## Sr2ZrTiO6 in Pm
HSE06 hybrid DFT results
calculated band gap: 5.38 eV

## MgLa2GeO6 in R-3, +1% [11-20] uniaxial strain
HSE12+SOC results
uniaxial stress, positive in tension: 2.526 GPa

## MgGaBi in F-43m
DFT-LDA results
bulk modulus: 45 GPa

## CsRbTe2 in Pmc21
WC results
remark: doubtful: it includes the strain energy of another functional's geometry
energy of formation: -0.82 eV/atom

## HfSiO4 in I41/amd
SCAN+rVV10 results
volume: 10.6 Å³/atom
measured: volume = 10.73 Å³/atom (diffraction)

## Zn4Bi2IBr in I-4
PET-OMAD-S (machine-learned potential) results
volume: 30.4 Å³/atom

## CdAlSiN3 in P21, (100)-plane biaxial strain: +1.5%
DFT (PBEsol) results
volume: 11.5 Å³/atom

## ZrCu3S4 in P-43m
MACE-MPA-0 (machine-learned potential) results
longitudinal speed of sound in a polycrystal: 3.963 km/s
transverse speed of sound in a polycrystal: 2.353 km/s
elastic Debye temperature: 278.6 K

## Ca2SnO4 in Pbam, (001)-plane biaxial strain: -1.5%
r2SCAN meta-GGA results
lowest optical phonon at the zone centre (negative if imaginary): 110.3 cm⁻¹

## Cu2CdGeTe4 in I-42m, +0.8% [001] uniaxial strain
AM05 results
energy relative to the unstrained cell: 0.181 meV/atom
uniaxial stress, positive in tension: 0.308 GPa

## stannite-type Cu2CdSiTe4
r2SCAN meta-GGA results
lowest optical phonon at the zone centre (negative if imaginary): 44.72 cm⁻¹

## Mo2SiGe in Pmmm
r2SCAN meta-GGA results
density: 8.175 g/cm³
mean distance to the nearest neighbour: 2.555 Å
lattice constant a: 3.285 Å
lattice constant b: 3.915 Å
lattice constant c: 4.621 Å
mean distance from the Mo site to its 12 nearest neighbours: 2.806 Å

## Ca2AuAs in Fm-3m
r2SCAN meta-GGA results
energy of formation: -1.10 eV/atom

## Mn6Bi3SeS2 in C2/m
HSEsol results
volume: 21.2 Å³/atom

## Ti2NbGeSi5 in C2
r2SCAN meta-GGA results
density of states within about 0.2 eV of the Fermi level: 0.289 states/eV per atom

## NaCl-type CaSe
optB88-vdW results
volume: 26.1 Å³/atom

## LuCuO2 in R-3m, (10-10)-plane biaxial strain: +2%
MS0 results
energy relative to the unstrained cell: 8.594 meV/atom
mean in-plane stress, positive in tension: 5.491 GPa

## MoI6 in R-3, under an applied pressure of 8 GPa
DFT-LDA results
volume: 27.2 Å³/atom

## Pb2ZrTiO6 in Cm, (010)-plane biaxial strain: -1.5%
MACE-MPA-0 (machine-learned potential) results
remark: without LO-TO splitting
top optical phonon: 723 cm-1

## Mg2Ga2Se5 in P-3m1
DFT-LDA results
volume: 22.8 Å³/atom

## Ba2SeH2 in I4/mmm
HSE06 hybrid DFT results
calculated smallest direct gap: 2.978 eV

## Be2PbS3 in P-3m1
r²SCAN+SOC results
density of states within about 0.2 eV of the Fermi level: 0.108 states/eV per atom

## K2Cd2STe2 in C2/m
DFT (PBEsol) results
hole mass (harmonic mean over directions): 0.451 m_e
shear modulus (Hill average): 7.51 GPa
Young's modulus (Hill average): 19.92 GPa
Poisson's ratio (Hill average): 0.326
longitudinal speed of sound in a polycrystal: 2.595 km/s
transverse speed of sound in a polycrystal: 1.320 km/s

## orthorhombic perovskite BiInO3 in Pna21
r2SCAN meta-GGA results
remark: without LO-TO splitting
top optical phonon: 595 cm-1

## CdS in Cmc21
DFT-LDA results
volume: 24.0 Å³/atom
measured: CdS (F-43m): volume = 24.81 Å³/atom (diffraction)

## Zn5NiV4O16 in C2/m
r2SCAN meta-GGA results
highest zone-centre vibration of the computed cell: 891.6 cm⁻¹
largest spin moment on one atom: 1.652 μB
energy of mixing from Zn3V2O8 and Ni3V2O8 in the Cmce structure: 1.178 meV/atom

## CaInO6I in P312
GAM results
volume: 14.2 Å³/atom

## PdNiSn4 in P4/mmm, under an applied pressure of 4 GPa
DFT (PBEsol) results
lowest optical phonon at the zone centre (negative if imaginary): 79.16 cm⁻¹

## AgZn2InSe4 in I-42m, -3% biaxial strain in the (001) plane
r2SCAN meta-GGA results
energy relative to the unstrained cell: 8.681 meV/atom
mean in-plane stress, positive in tension: -1.888 GPa

## PbGe2Cl6 in C2/m
r2SCAN meta-GGA results
energy of formation: -1.03 eV/atom

## AuSnSb in P3m1, under an applied pressure of 1.5 GPa
r²SCAN+SOC results
volume: 24.3 Å³/atom

## Ca2AsH in P-3m1
SCAN+rVV10 results
energy of formation: -0.76 eV/atom